Computed values

We ran PBE+D3(BJ) on β-lithium aluminide (+1% strain applied along the [001] axis) (remark: without LO-TO splitting) and found that its highest phonon wavenumber at q = 0 (without LO–TO splitting) is 396 1/cm.
We ran PBE on 2H-SiC in P63mc (-3% uniaxial strain along [1-100], other dimensions held) (remark: without LO-TO splitting) and found that its highest phonon wavenumber at q = 0 (without LO–TO splitting) is 835 1/cm. When unstrained SiC (3-layer polytype, F-43m) is measured, the highest zone-centre phonon is 795 cm⁻¹ (Raman).
When ZrAu2 in I4/mmm, #139 is calculated with PBEsol (remark: without LO-TO splitting), the highest phonon wavenumber at q = 0 (without LO–TO splitting) is 191 1/cm.
When GeSi3 in P21/m (at 4.5 GPa) is calculated with Tersoff (force field) (remark: without LO-TO splitting), the highest phonon wavenumber at q = 0 (without LO–TO splitting) is 561 1/cm. When Si0.75Ge0.25 (diamond-type random alloy, Fd-3m) is measured, the highest zone-centre phonon is 502 cm⁻¹ (film, 300 K, Raman scattering).